Simulation summary

With GGA-PBE, we obtain for monoclinic LaTaO4 (P21/c) a lattice constant a of 7.764 Å, a lattice constant b of 5.590 Å, a lattice constant c of 7.862 Å, a density of 7.613 g/cm³, a mean distance to the nearest neighbour of 2.040 Å and a β of the conventional cell of 101.1 °. Experimentally, it has a = 7.63, b = 5.579, c = 7.822 Å (monoclinic P21/c, ceramic, 303 K, powder diffraction, on the paper's own axes).
With r²SCAN, we obtain for B₄C₂Nb₃Ta₃ (P-3m1) a formation energy of -0.69 eV per atom.
Calculations on hexagonal BaSe₃V (P6₃/mmc) (ferromagnetic configuration) with MS2 yield a net magnetic moment of 0.21 μB per atom.
With GGA-PBE, we obtain for GaAl3N4 (Pmc21) (Pmc21 order with 33% unlike pairs) a volume of 10.9 Å³ per atom.